| Formula | Symmetry | System | Functional | Remark | Result | expt. |
|---|---|---|---|---|---|---|
| vacancy-ordered double perovskite Cs2PdI6 | - | - | GGA-PBEsol | - | lattice constant a 11.18 Å | a = 11.332 Å (single crystal, single-crystal X-ray diffraction) |
| wurtzite zinc monoselenide (10-10) | - | 10.5 Å slab | GGA-PBE | - | surface energy 0.28 J/m² | ZnSe (F-43m): surface energy = 0.6 J/m² ((110) face, fracture energy, fracture experiments) |
| monoclinic InGaAlSb3 (010) | Cm | 19.9 Å slab | MACE-MPA-0 (machine-learned potential) | - | surface energy 0.42 J/m² | - |
| hexagonal InC (0001) | P63/mmc | 10.0 Å slab | WC | - | theoretical band gap 0.00 eV | - |
| rhombohedral NaLi3Sb2Nb2O12 | R3 | - | PBE0 | - | theoretical band gap 4.82 eV | - |
| trigonal GeBi2Sb2Te7 | P-3m1 | - | rev-vdW-DF2 | - | lattice constant a 4.346 Å; lattice constant c 23.83 Å | - |
| orthorhombic InGa2P2As (100) | Imm2 | 6.1 Å slab | HSE06@PBE | - | theoretical smallest direct gap 1.597 eV | - |
| chalcopyrite CdGeAs2 | I-42d | (110) surface, 4.2 Å film | SevenNet-l3i5 (machine-learned potential) | - | surface energy 0.40 J/m² | - |
| WGeSi | I4mm | (100) surface, 9.9 Å film | GGA-PBE | - | work function 4.82 eV | - |
| monoclinic Gd4TiO4Se4 | C2/m | - | r²SCAN | - | largest spin moment on one atom 6.836 μB | - |
| Al5Ga7C3 | P1 | - | r²SCAN | doubtful: it includes the strain energy of another functional's geometry | energy of mixing from Ga4C and Al4C in the R-3m structure -19.91 meV/atom | - |
| rock-salt NaF | Fm-3m | - | DFT-LDA | - | theoretical band gap 6.50 eV | band gap = 11.5 eV (approximate value) |